Simulation summary

Q: What does HSEsol give for Rh4P4Se3S (R3)?
A: The calculated direct band gap is 2.203 eV.

Task: estimate the PET-OMAD-S (machine-learned potential) result for Ag4TiGeS6 (Cm) (pressurized to 8 GPa).
Answer: V/N 17.4 Å³ per atom

Task: estimate the r2SCAN+SOC result for La2AsSe (Pmmn).
Answer: DOS near E$_{F}$ (about ±0.4 eV) 0.420 states/eV per atom

Task: estimate the DFT-HSE06 result for tetragonal GdCdAsO (P4/nmm) (fixed GdZnAsO cell).
Answer: largest single-site spin moment (m$_{max}$) 6.846 Bohr magnetons

Task: estimate the DFT-HSE06 result for Mg4Sc6HfZr (I4/mmm) (-2% biaxial strain in the (001) plane).
Answer: DOS near E$_{F}$ (about ±0.4 eV) 0.735 states/eV per atom and mean in-plane normal stress in the tension-positive convention -1.175 GPa

Task: estimate the HSEsol+SOC result for tetragonal Cd$_{4}$Sb$_{2}$Te (I4/mmm).
Answer: DOS near E$_{F}$ (about ±0.2 eV) 0.411 states/eV per atom

Q: What does BLYP give for NaOH (R3m)?
A: The V/N is 11.0 Å³ per atom.
Experimentally, NaOH (P21/m) has a volume of 10.98 Å³/atom (diffraction).

Task: estimate the DFT-HSE06 result for cubic WC (F$\bar{4}$3m) (remark: doubtful: it includes the strain energy of another functional's geometry).
Answer: heat of formation 0.62 eV per atom
Measurements on WC (P-6m2) find a formation enthalpy of -0.212 eV/atom (298 K).

Q: What does v2-sregTM give for trigonal HfTaSe$_{4}$ (P$\bar{3}$m1)?
A: The DOS near E$_{F}$ (about ±0.2 eV) is 0.407 states/eV per atom.

Task: estimate the DFT (LDA) result for orthorhombic ordered GaSe$_{0.2}$S$_{0.8}$ (Immm).
Answer: DOS near E$_{F}$ (about ±0.2 eV) 0.418 states/eV per atom

Task: estimate the DFT-HSE06 result for rhombohedral CsNa$_{2}$Au$_{3}$Sb$_{2}$ (R$\bar{3}$m).
Answer: onset of the high-absorption region (α ≥ 10/μm) 1.608 eV, spectral reflectance at 589 nm 41.20 %, real refractive index (589 nm) 4.000, optical extinction coefficient at a wavelength of 589 nm 1.487, real refractive index (193 nm) 1.171 and optical extinction coefficient at a wavelength of 193 nm 1.329

Q: What does MACE-MPA-0 (machine-learned potential) give for tetragonal MoPd$_{8}$ (I4/mmm)?
A: The Hill shear modulus is 66.32 GPa, the polycrystalline Young's modulus (Hill) is 176.4 GPa, the second-order elastic constant C$_{11}$ is 282.5 GPa, the second-order elastic constant C$_{12}$ is 87.22 GPa, the second-order elastic constant C$_{13}$ is 147.9 GPa and the second-order elastic constant C$_{33}$ is 226.7 GPa.

Q: What does vdW-DF2 give for cubic NaSr$_{4}$Ta$_{3}$O$_{12}$ (Im$\bar{3}$m) (remark: doubtful: it includes the strain energy of another functional's geometry)?
A: The heat of formation is -3.23 eV per atom.

Task: estimate the HSE12s result for tetragonal BaZnSb$_{2}$ (P4/nmm) (biaxial ε$_{∥}$ = +2.4%, (001) plane).
Answer: V/N 31.3 Å³ per atom

Q: What does DFT-HSE06 give for rhombohedral Pb$_{7}$S$_{3}$Se$_{3}$Te (R3m) (biaxial ε$_{∥}$ = +2%, (0001) plane)?
A: The calculated band-gap energy is 0.70 eV.

Q: What does HSE06+D3(BJ) give for Zr2TiSe3Te3 (P3m1) (at 1.5 GPa)?
A: The DOS near E$_{F}$ (about ±0.2 eV) is 0.161 states/eV per atom.